Calculated properties

| formula | space group | system | theory | remark | result | measured |
|---|---|---|---|---|---|---|
| monoclinic Li$_{2}$O$_{3}$V | #12 | - | r²SCAN+U | - | maximum local magnetic moment 0.78 μ_B; μ$_{0M}$ 0.00 T; energy change from FM to the most stable non-FM ordering -9 meV per magnetic atom | - |
| MoC | I41md | - | DFT (r2SCAN) | - | total magnetic moment per atom 0.00 μB/atom | - |
| NbRu2 | Immm | - | DFT (PBE) | - | E$_{f}$ 0.00 eV atom⁻¹ | - |
| trigonal ClF$_{3}$Sr$_{2}$ | #164 | - | DFT (r2SCAN) | - | electronic dielectric constant 2.55; minimum optical phonon frequency at q = 0 98 cm^-1; maximum phonon frequency ω$_{max}$ at Γ (with NAC) 404 cm^-1; average frequency of the IR-active modes 148 cm^-1 | - |
| calcite-type gallium borate | #167 | - | r²SCAN, of the electrons alone, at long wavelengths | - | refraction index 1.859; birefringence 0.092 | - |
| tetragonal IrLaSe | #129 | - | DFT (r2SCAN) | the magnetic order is undecided | total magnetic moment per atom 0.27 μB/atom | - |
| K2Pb2S3 | I213 | - | DFT (PBEsol) | - | wavenumber of the strongest IR band 212 cm^-1; integrated molar absorption coefficient of the strongest IR line 1312 km/mol per formula unit; ΣI_IR/V (all modes) 12.18 km/mol per Å³; strength of the most intense infrared absorption line normalised to the summed strength of all lines 51 %; highest Γ-point phonon frequency without LO–TO splitting 281 cm^-1 | - |
| trigonal GaHRbSb | #156 | - | a fit to the RPA's screening (on r²SCAN's bands) | - | reciprocal screening length 1.09 Å⁻¹ | - |
| Pt5HgAs | P4/mmm | - | DFT (PBEsol) | - | 300 K nanowire resistivity for a square cross section 8 nm on a side 31.0 uOhm cm | - |
| PdPt3S4 | Fmmm | temperature: 300 | Boltzmann equation in PET-MAD, on a structure that the potential relaxed and DFT didn't | - | wave-like tunneling fraction of κ$_{L}$ at room temperature from the Boltzmann transport equation with a machine learning potential 0.0 %; 4-phonon scattering normalised by total scattering for heat-transporting modes at room temperature (phonon Boltzmann equation, MLFF) 9 %; cutoff MFP giving half of the total lattice thermal conductivity at room temperature by the BTE with a machine-learned force field 150.5 nm | - |
| SnS2 | Pc | temperature: 300, carriers: holes, doping: 19 | strained cells' stresses (r²SCAN+rVV10) | - | longitudinal elastic constant supplied to AMSET 53 GPa | - |
| HgSnP2Se6 | P21 | - | r²SCANh | - | calculated minimum direct energy gap 2.28 eV; ρ 5.11 g/cc | - |
| tetragonal nickel monosulfide | #129 | - | r²SCAN+rVV10 | - | ω$_{p}$ (maximum over directions) 5.84 eV; difference between the maximum and minimum plasma frequencies 3.88 eV | - |
| monoclinic Cu$_{4}$Mg$_{3}$O$_{10}$Ta$_{2}$ | #12 | - | DFT (r2SCAN) | - | E$_{f}$ -2.24 eV atom⁻¹ | - |
| NbO2(CNO) | C2 | - | r²SCAN+rVV10 | - | E$_{f}$ -1.17 eV atom⁻¹ | - |
| monoclinic hexaindium heptasulfide | #11 | - | DFT (r2SCAN) | - | E$_{f}$ -0.71 eV atom⁻¹ | - |
| tetragonal Ag$_{2}$CaSi$_{2}$ | #139 | wavelength: 633, thickness: 10 | PBE, from the optical spectrum | - | Drude plasma frequency 5.38 eV | - |
| scheelite-type SrMoO4 | I41/a | - | DFT (r2SCAN) | without LO-TO splitting | highest optical phonon frequency at Γ 902 cm^-1 | highest zone-centre phonon = 886 cm⁻¹ (powder, FT-Raman) |
| tetragonal CuLaOP | #129 | - | DFT (r2SCAN) | - | total magnetic moment per atom 0.00 μB/atom | - |
| orthorhombic Al$_{2}$B$_{4}$Na | #71 | - | DFT (PBEsol) | - | total magnetic moment per atom 0.00 μB/atom | - |
| ZnInN | P4/nmm | - | r²SCAN+rVV10 | - | total magnetic moment per atom 0.00 μB/atom | - |
| hexagonal As$_{2}$KSnZn$_{4}$ | #187 | - | DFT (PBEsol) | - | total magnetic moment per atom 0.00 μB/atom | - |
| orthorhombic AsLiZr | #62 | - | DFT (r2SCAN) | - | atomic volume 16.9 A^3/atom | - |
| hexagonal LiN$_{2}$W | #194 | - | DFT (r2SCAN) | - | E$_{f}$ -0.67 eV atom⁻¹ | - |